| Crystal | Space group | Case | Functional | Remark | Result | measured |
|---|---|---|---|---|---|---|
| SnGeSi2O8 | P1 | - | MACE-MPA-0+D3(BJ) (machine-learned potential) | - | elastic Debye temperature 335.0 K | - |
| GeSi<sub>5</sub>W<sub>3</sub> | Cm | neutral silicon-site vacancy (V<sub>Si</sub>) (site 1 of 5), supercell of 27 atoms | DFT (PBE) | - | density of states within about 0.4 eV of the Fermi level 0.334 states/eV per atom | - |
| Al<sub>5</sub>As<sub>4</sub>Ga<sub>3</sub>Sb<sub>4</sub> | P3m1 | - | DFT (PBEsol) | - | lattice constant a 4.176 Å; lattice constant c 27.52 Å | - |
| AgNi (11-20) surface | P-6m2 | film thickness 5.4 Å | r2SCAN meta-GGA | - | spin polarisation near the Fermi level -55.11 % | - |
| MoNbSSe<sub>3</sub> | P3m1 | substitutional arsenic impurity at the sulfur site (As<sub>S</sub>), 1 of 4 replaced | DFT (PBE) | - | density of states within about 0.4 eV of the Fermi level 0.375 states/eV per atom | - |
| In<sub>2</sub>Pd (0 1 0) surface | I4/mmm | film thickness 3.7 Å | r2SCAN meta-GGA | - | surface energy 0.70 J/m² | - |
| Ge<sub>2</sub>NiRu (1 0 0) surface | P2<sub>1</sub> | film thickness 9.5 Å | DFT-LDA | - | density of states within about 0.2 eV of the Fermi level 0.566 states/eV per atom | - |
| NbSe<sub>4</sub>V (1 0 0) surface | Cmmm | film thickness 17.3 Å | DFT (PBEsol) | - | mean distance to the nearest neighbour 2.444 Å; distance between the film's outermost nuclei 16.78 Å; shortest distance between two atoms 2.375 Å | - |
| K2TiF6 | P-3m1 | (10-10) surface, 4.9 Å film | r2SCAN meta-GGA | - | calculated band gap 5.39 eV | - |
| stannite-type copper zinc tin selenide | - | substitutional sulfur impurity at the selenium site (S<sub>Se</sub>), 1 of 16 replaced | DFT (PBE) | doubtful: it includes the strain energy of another functional's geometry | substitution energy -0.10 eV | - |
| Ga2SeS | - | sheet | DFT (PBE) | - | lattice constant a 3.731 Å; height between the outermost atoms 4.750 Å | - |
| β-trigermanium tetranitride | P6<sub>3</sub>/m | substitutional aluminum impurity at the germanium site (Al<sub>Ge</sub>), with 16.7% aluminum | DFT (PBEsol) | - | lattice constant a 8.101 Å; lattice constant c 3.078 Å; mean distance from the doped site to its 4 nearest neighbours 1.850 Å; change in volume per atom 0.780 % | - |
| yttrium monoaluminate (11-20) surface | R-3c | film thickness 7.9 Å | DFT (PBEsol) | - | calculated band gap 3.99 eV | - |
| beta-gallium monosulfide | P6<sub>3</sub>/mmc | free-standing 2D crystal, number of layers: 4 | r2SCAN+D3(BJ) | - | calculated smallest direct gap 2.300 eV | bulk GaS (P63/mmc): smallest direct gap = 3.05 eV |
| Ba<sub>2</sub>BiCl<sub>2</sub>O<sub>4</sub>Sb | Amm2 | neutral bismuth on the barium site (Bi<sub>Ba</sub>) (site 2 of 2), 30-atom cell, chemical potentials of the pure elements | r2SCAN meta-GGA | - | formation energy 6.28 eV | - |
| 3R-moly disulfide | - | free-standing 2D crystal, 1L | LAK | - | electron affinity 4.45 eV | MoS2 (P63/mmc): electron affinity = 4 eV |
| trigonal barium silicide | - | - | DFT (PBEsol) | - | formation energy -0.49 eV per atom | BaSi2 (Pnma): formation enthalpy = -140 kJ/mol (powder, Knudsen effusion vapour pressures) |
| Se<sub>4</sub>SnZr | - | free-standing 2D crystal | DFT (PBE) | - | lattice constant a 3.795 Å; lattice constant b 6.775 Å; mean distance to the nearest neighbour 2.715 Å; height between the outermost atoms 3.203 Å; mean distance from Zr to its 6 nearest neighbours 2.720 Å | - |
| KNa3Ga6 | I4mm | - | DFT (PBE) | doubtful: it includes the strain energy of another functional's geometry | energy of mixing from K2Ga3 and Na2Ga3 in the I4/mmm structure 7.057 meV/atom | - |
| MoO<sub>4</sub>Si (1 0 0) surface | Cmmm | film thickness 12.7 Å | PET-OMAD-S (machine-learned potential) | - | surface energy 1.60 J/m² | - |
| KH3F4 | R-3c | neutral K vacancy, 32-atom cell, from the pure elements | DFT (PBE) | - | formation energy 7.62 eV | - |
| iron diantimonide | - | (001) slab, around 8 angstroms thick, outermost iron swapped out for nickel | AM05 | - | density of states within about 0.2 eV of the Fermi level 0.922 states/eV per atom; spin polarisation near the Fermi level -36.70 %; largest spin moment on one atom 1.653 μB | - |
| CGe<sub>2</sub>Si<sub>2</sub>Sn (1 0 0) surface | Imm2 | film thickness 7.2 Å | optB88-vdW | - | density of states within about 0.2 eV of the Fermi level 0.265 states/eV per atom | - |
| GeNiPdSi (1 0 0) surface | Pmn2<sub>1</sub> | film thickness 5.1 Å | PET-OMat-S (machine-learned potential) | - | surface energy 1.17 J/m² | - |
| Al<sub>4</sub>CuTi (1 0 0) surface | P4/nmm | film thickness 8.1 Å | DFT (PBE) | - | surface energy 0.58 J/m² | - |
| SnGeO4 | I41/a | (001) surface, 5.5 Å film | DFT (PBE) | - | surface energy 0.56 J/m² | - |
| Ga<sub>5</sub>W<sub>2</sub> | P4/mbm | - | DFT (PBEsol) | - | lattice constant a 9.078 Å; lattice constant c 2.702 Å; density 10.68 g/cm³; mean distance to the nearest neighbour 2.683 Å; shortest distance between two atoms 2.675 Å | a = 8.948, c = 2.674 Å (tetragonal Hg5Mn2-type, high-pressure synthesised phase) |
| magnesium germanium diphosphide | I-42d | - | SevenNet-0 (machine-learned potential) | - | volume 22.6 Å³ per atom | - |
| Co<sub>2</sub>Fe<sub>3</sub>Ni | Cmmm | - | PET-OMat-S (machine-learned potential) | - | bulk modulus 171 GPa | - |
| Sn3ZnO4 | - | sheet | HSE06@PBE | - | calculated band gap 3.46 eV | - |
| rutile germanium(IV) oxide | P4<sub>2</sub>/mnm | - | LDA (VWN) | - | calculated widest gap near the Fermi level 1.620 eV; calculated gap between filled and empty levels 1.620 eV | band gap = 4.6 eV (rutile) |
| Ge<sub>2</sub>Si<sub>2</sub>TiV (1 1 0) surface | F222 | film thickness 6.3 Å | DFT (PBE) | - | mean distance to the nearest neighbour 2.453 Å; distance between the film's outermost nuclei 5.923 Å; shortest distance between two atoms 2.400 Å | - |